[PBEsol] rhombohedral lithium tantalum oxide (LiTaO3) (R-3c), shear strain of +4.5% between the [0001] and [1-100] directions: computed VBM–CBM gap = 3.2 eV [lab value: unstrained LiTaO3 (R3c): band gap 4.8 eV (powder, UV-vis diffuse reflectance)]
[BEEF-vdW] trigonal barium manganese tungsten oxide (BaMnWO6) (P312): computed VBM–CBM gap = 1.7 eV